First-principles data

compound, symmetry, system, theory, remark, result, experiment
V2Nb2C3, "R3m, rhombohedral", "substitutional nitrogen on the carbon site (site 1 of 3), site fraction 1/12", MACE-MPA-0 (machine-learned potential), -, substitutional energy -0.84 eV, -
NaCd2GaO4, I-42m, "neutral Na vacancy, 40-atom cell, from the pure elements", r²SCAN, -, formation energy E_f 4.56 eV, -
4H-elemental silver, "P63/mmc, hexagonal", "substitutional ruthenium atom (site 1 of 2), site fraction 1/36", r²SCAN, doubtful, total spin magnetic moment of the cell 1.839 Bohr magnetons; maximum atom-resolved spin moment 1.740 Bohr magnetons, -
BiYO3, "C2/c, monoclinic", "substitutional lead on the bismuth site, site fraction 1/8", GGA-PBEsol, -, calculated maximum gap around the Fermi energy 2.189 eV; calculated occupied-unoccupied gap 0.171 eV, "BiYO3 (defective fluorite-type cubic, Fm-3m): smallest direct gap = 3.6 eV (film, spectroscopic ellipsometry and optical transmission)"
InAl2Zr6N3, "Cmcm, orthorhombic", -, HSE, -, electronic density of states near the Fermi level (within about 0.4 eV) 0.289 states/eV per atom, -
Co5Fe2Ge, "Pbam, orthorhombic", "(100) slab, 12.2 Å thin film", HISS, -, magnetic moment per atom 1.89 μB/atom, -
Li2KF3, "I4/mmm, tetragonal", -, HSE, -, electron band mass 0.61 mₑ, -
VCuRb2S4, "Fddd, orthorhombic", "substitutional molybdenum on the vanadium site, site fraction 1/4", HSE, doubtful, calculated maximum gap around the Fermi energy 1.212 eV, -